C7H7BrO (P21): calculated and measured properties

### Volume
| source | value | notes |
|---|---|---|
| r2SCAN+rVV10 | 10.47 Å³/atom | calculated |
| measured | 11.15 Å³/atom | 295 K, diffraction |